Simulation summary

RuNi6Cu5 (Immm, orthorhombic) was studied in SevenNet-l3i5 (machine-learned potential), where its min. optical phonon freq. at Γ (imag. as negative) equals 97.03 cm⁻¹. Within SevenNet-l3i5+D3(BJ) (machine-learned potential), Sr3Bi2S4Te2 (R-3m) is found to have a stiffness matrix element C44 of 28.41 GPa and a polycrystalline Poisson's ratio ν (Hill average) of 0.287. Zr2Ta2NbFe (C2/m) was studied in PET-OMat-S (machine-learned potential), where its cell volume per atom equals 18.8 Å³/atom. As measured, unstrained V2Ir (phase not stated) has a band gap of 0 eV (a metal, no gap). Within hybrid DFT (HSE06), V2Ir (Fd-3m, cubic) (keeping the Cr2Ir lattice) is found to have a calculated electronic band gap of 0.00 eV. Within PET-OMAD-S (machine-learned potential), Cu3Bi (R-3m, rhombohedral) (remark: without LO-TO splitting) is found to have a highest optical phonon frequency at Γ of 245 cm⁻¹. Ga6PAs5 (Cm) was studied in DFT (r2SCAN), where its shortest P nearest-neighbour distance equals 2.376 angstrom and its d_max from P to its first coordination shell equals 2.383 angstrom. Within DFT (r2SCAN), FeAuSb4 (P2/m, monoclinic) (remark: doubtful: it includes the strain energy of another functional's geometry) is found to have a ΔE_f of 0.03 eV/atom. ordered Sc0.25In0.25Al0.5N (C2/m, monoclinic) was studied in PET-OMat-S (machine-learned potential), where its ΔE_f equals -0.95 eV/atom. Within GW (G0W0@r2SCAN), CuAg3Mo2Te8 (F222) is found to have a calculated smallest direct gap of 0.866 eV. SrPd2SnP (I4mm, tetragonal) was studied in MS0 (remark: doubtful: it includes the strain energy of another functional's geometry), where its ΔE_f equals -0.77 eV/atom. C14H14N4O6 (P-1, triclinic) (uniaxial strain ε = +1.5% along [100]) was studied in rVV10 (remark: without LO-TO splitting), where its highest optical phonon frequency at Γ equals 3319 cm⁻¹. silyl fluoride (P2_1/c, monoclinic) (shear strain of +1.5% between the [001] and [010] directions) was studied in DFT (LDA), where its m_e* equals 1.10 m0. Within EAM (force field), Ni7Pt2 (P-62m, hexagonal) is found to have a cell volume per atom of 11.6 Å³/atom. Within hybrid DFT (HSE06), Rh2Al2Sn (P-3m1, trigonal) is found to have an electronic density of states near the Fermi level (within about 0.2 eV) of 0.332 states/eV per atom, an arithmetic mean of the Voigt and Reuss shear moduli of 67.74 GPa, a Young's modulus (Voigt–Reuss–Hill average) of 178.1 GPa, a stiffness matrix element C11 of 264.5 GPa, a stiffness matrix element C12 of 106.9 GPa and a stiffness matrix element C13 of 108.7 GPa. Within DFT (r2SCAN), CuTeAsSe (R3m) is found to have a cell volume per atom of 25.9 Å³/atom. CaMg2S3 (C2/m) was studied in hybrid DFT (HSE06), where its cell volume per atom equals 19.4 Å³/atom. Within rev-vdW-DF2, Ta3W (Immm) (+1.8% shear strain between [100] and [010]) is found to have an electronic density of states near the Fermi level (within about 0.2 eV) of 0.947 states/eV per atom, a mean Fermi velocity ⟨v_F⟩ of 5.009 10⁵ m/s, an energy relative to the unstrained structure of 1.133 meV per atom and a shear stress component of 1.167 GPa. Mn2Fe2Pd3 (Imm2, orthorhombic) (shear strain of +6.75% between the [100] and [010] directions) was studied in DFT (r2SCAN) (remark: doubtful: it relaxed to a cell whose proportions differ from the given one's by over 8%), where its electronic density of states near the Fermi level (within about 0.2 eV) equals 0.498 states/eV per atom, its spin polarization near the Fermi level equals -42.64 %, its largest atomic spin magnetic moment equals 3.961 Bohr magnetons, its energy relative to the unstrained structure equals 20.05 meV per atom and its shear stress component equals 6.660 GPa. Within DFT (r2SCAN), RuAl3Co2 (P3m1, trigonal) is found to have a calculated electronic band gap of 0.00 eV. GeGa2Te4 (R-3m, rhombohedral) was studied in rev-vdW-DF2, where its cell volume per atom equals 27.0 Å³/atom. Ru2Pd3Pt3 (C222, orthorhombic) was studied in DFT-PBEsol, where its Debye temperature from elastic constants equals 367.1 K. WCo2Zn (P4/mmm, tetragonal) was studied in DFT (LDA), where its cell volume per atom equals 11.7 Å³/atom. As measured, unstrained ZnSiAs2 (I-42d) has a band gap of 1.74 eV. chalcopyrite zinc silicon arsenide (-1.2% isotropic strain within the (110) plane) was studied in GW (G0W0@HSE06), where its calculated electronic band gap equals 1.76 eV. Within r2SCAN+D3(BJ), InGaAlSe3 (Cm, monoclinic) is found to have an average distance from the Se site to its 3 nearest neighbors of 2.527 angstrom. Li2CdPbO4 (P2/m) was studied in MACE-MPA-0 (machine-learned potential), where its cell volume per atom equals 12.1 Å³/atom. Within PBEsol+DMFT, VPt4Si5 (P3m1) is found to have a largest local d moment surviving at long times in the paramagnet of 0.469 Bohr magnetons, a max. d-shell μ_inst of 1.958 Bohr magnetons and a quasiparticle mass enhancement of 1.205. Within PET-OMAD-S (machine-learned potential), MgCdHg2Se4 (Pmm2) is found to have a bulk modulus B_0 of 49 GPa. Experimentally, unstrained Fe3Ga (Fm-3m) has an ordered moment of 1.7 μB (for Fe). L12 Fe3Ga (uniaxial [111] strain of -2.25%, laterally clamped) was studied in WC, where its electronic density of states near the Fermi level (within about 0.2 eV) equals 0.650 states/eV per atom, its mean Fermi velocity ⟨v_F⟩ equals 2.822 10⁵ m/s, its spin polarization near the Fermi level equals 6.75 % and its largest atomic spin magnetic moment equals 2.175 Bohr magnetons. Within r2SCAN+rVV10, O1-NiO2 (P-3m1) (+0.8% uniaxial strain along [1-100]) is found to have a cell volume per atom of 9.6 Å³/atom. Pb2CoTeO6 (R-3) was studied in HSE12s, where its net magnetic moment μ equals 0.30 μ_B/atom. Cd3STe2 (Imm2, orthorhombic) (-3% isotropic strain within the (001) plane) was studied in SevenNet-l3i5 (machine-learned potential), where its cell volume per atom equals 32.0 Å³/atom. Within DFT (r2SCAN), Ca2BiNbO6 (C2/m) is found to have a cell volume per atom of 14.0 Å³/atom.